Simulation summary

MgSc2InN in P4/mmm / DFT (r2SCAN) / length of lattice vector a: 4.451 Å / c: 4.347 Å
Ta2Nb4As3P3 in C2, silicon at the phosphorus position (Si(P)) (next to 3 Nb and 3 Ta), substituted fraction x = 1/9 / SG4 (remark: doubtful: it includes the strain energy of another functional's geometry) / substitution energy: 1.42 eV
chalcopyrite AgInSe2 in I-42d, (110) surface, 6.4 Å film / DFT (LDA) / valence band maximum below the vacuum level: 5.89 eV
alpha-Ti in P63/mmc, (10-11) surface, 19.8 Å film / DFT (LDA) / density of states within about 0.2 eV of the Fermi energy: 1.472 states/eV per atom
211 MAX phase Nb2AlC, strontium at the niobium position (Sr(Nb)), substituted fraction x = 1/16 / DFT-PBEsol / substitution energy: 3.83 eV
cobalt cyanamide in P63/mmc, neutral nitrogen on the carbon site (N(C)), 32-site supercell, all Δμ = 0 relative to the elemental phases / r2SCAN+rVV10 (remark: doubtful: it includes the strain energy of another functional's geometry) / energy of formation: 1.26 eV
Y6IrO12 in R-3, neutral oxygen vacancy defect (v(O)) (next to 4 Y), 38-atom supercell / hybrid DFT (HSE06) / calculated max. energy gap near E_F: 1.712 eV / calculated gap between the highest occupied and lowest unoccupied levels: 1.712 eV / net μ_spin per cell: 4 μB / highest spin moment of any atom: 1.081 μB
Cu2CdSiS4 in I-42m / DFT-PBEsol / atomic volume: 18.6 A^3/atom; vs measured: Cu2CdSiS4 (Pmn21): volume = 19.24 Å³/atom (diffraction)
ordered Cd0.8Hg0.2Se0.2Te0.8 in Cm, (010) surface, 9.1-Å-thick slab / DFT (LDA) (remark: doubtful: it includes the strain energy of another functional's geometry) / surface energy σ: 0.31 J m⁻²
LiBa2RuO6 in R-3m, calcium at the lithium position (Ca(Li)), substituted fraction x = 1/4 / PBEsol+DMFT / max. long-lived d moment (PM state): 1.536 μB / maximum equal-time d-shell moment: 2.117 μB
PbCd3S3Se in Cm, neutral lead vacancy defect (v(Pb)) (next to 2 S and 2 Se), 32-atom supercell / hybrid DFT (HSE06) (remark: doubtful) / calculated max. energy gap near E_F: 0.777 eV / net μ_spin per cell: 0.000 μB
La3Ta2N6, (101) film, approx. thickness 12 Å, V instead of the outermost Ta / PBEsol+DMFT / max. long-lived d moment (PM state): 0.256 μB / maximum equal-time d-shell moment: 1.642 μB / quasiparticle mass enhancement: 1.159